| compound | space group | case | functional | theoretical bandgap energy [eV] | experiment |
|---|---|---|---|---|---|
| Y2InN | Cmcm, no. 63 | - | r2SCAN+SOC | 0.00 | - |
| Ti2FeIn | P-1 | - | HSE03 | 0.00 | - |
| Hf3Ir2RhAl3 | P-62m, no. 189 | (10-10) surface, thickness t = 18.6 Å | LDA | 0.00 | - |
| AgAlS2 | R-3m | - | HSEsol | 2.53 | AgAlS2 (I-42d): band gap 3.13 eV (single crystal, room-temperature gap) |
| BaMgAsF | - | (100) thin film, slab thickness of about 11 Å, surface indexed in the ordered cell | HSE06 | 1.89 | - |
| MnP-type PtGe | Pnma, no. 62 | (110) surface, thickness t = 9.4 Å | HSE03 | 0.00 | bulk PtGe (Pnma): band gap 0 eV (a metal, no gap) |
| In4Sn5 | C2/m | (010) surface, 7.2 Å film | HSEsol | 0.00 | - |
| Fe2Pt4Ni3 | C2/m, no. 12 | - | PBEsol+DMFT | 0.00 | - |
| Mg3Y3CuGe2 | P-62m | - | r2SCAN+D3(BJ) | 0.00 | - |
| CsPSSe2 | Immm | (110) surface, 22.7 Å film | HSE06 | 2.48 | - |
| InGa4As4Sb | Imm2, no. 44 | - | HSE12 | 0.93 | - |
| Mg4Zn4SeTe7 | Pmm2, no. 25 | - | optPBE-vdW | 1.25 | - |
| La4Y4Sc | I4/mmm | (001) surface, 7.6 Å film | HSE06 | 0.00 | - |
| Fr4RbBr5 | Immm | - | HISS | 5.45 | - |
| In2Ga2STe3 | R3m, no. 160 | (11-20) surface, thickness t = 10.4 Å | HISS | 0.00 | - |
| Pd6Sn2Si | - | (10-10) thin film, approximately 12 Å thick, indexed in the ordered unit cell, with Ag on the outermost Pd sites | HSE06 | 0.00 | - |
| Ba2SrPd | Immm, no. 71 | - | HSE06 | 0.00 | - |
| Ca2LaInSeS3 | Pm, no. 6 | - | HSE06 | 0.45 | - |
| CsRbSc2S4 | Pm | - | HSE06 | 2.83 | - |
| Pt2GaSi | P2_1/m, no. 11 | (001) surface, thickness t = 12.5 Å | r2SCAN | 0.00 | - |
| UPb2TeO8 | P21/c | (001) surface, 4.0 Å film | r2SCAN | 2.14 | - |
| In3Se | R-3m, no. 166 | - | HISS | 0.00 | - |
| TiAlBr5Cl | P1, no. 1 | - | HSE06 | 2.13 | - |
| ZrRh5Al4 | P4/mmm, no. 123 | (101) surface, thickness t = 8.7 Å | HSE06 | 0.00 | - |